Simulation summary

1. wurtzite GaN [P63mc], +3% biaxial strain in the (10-10) plane, other dimensions held: PBE0 (remark: without LO-TO splitting) highest phonon wavenumber at q = 0 (without LO–TO splitting) 654 cm-1 [experiment: unstrained GaN (P63mc): highest zone-centre phonon = 692 cm⁻¹ (300 K, inelastic x-ray scattering)]
2. monoclinic BiRb2SbO4 [C2], -3% uniaxial strain along [100]: optPBE-vdW theoretical electronic band gap 2.03 eV
3. InGaAlSb3 [Cm]: r2SCAN formation energy -0.24 eV atom⁻¹
4. ScGaO3 [Pcca]: r2SCAN+D3(BJ)-ATM (remark: without LO-TO splitting) highest phonon wavenumber at q = 0 (without LO–TO splitting) 804 cm-1
5. orthorhombic AgFrS [Cmcm]: PET-MAD-S 1.6+D3(BJ) (machine-learned potential) formation energy -0.73 eV atom⁻¹
6. trigonal HfLaSbO6 [P312]: SevenNet-0+D3(BJ) (machine-learned potential) elastic stiffness coefficient c44 55.69 GPa, Poisson's ratio (Hill) 0.323, polycrystalline longitudinal sound velocity 5.417 km s⁻¹, vt (polycrystal) 2.768 km s⁻¹, Debye temperature (elastic) 379.8 K
7. tetragonal AlCu2AgO4 [I-42m]: rVV10 net magnetization 0.25 Bohr magnetons per atom
8. zinc-blende InN, -2.4% biaxial strain in the (001) plane: PBEsol total energy per atom referenced to zero strain 8.018 meV/atom, average in-plane normal stress (+ tensile, − compressive) -3.471 GPa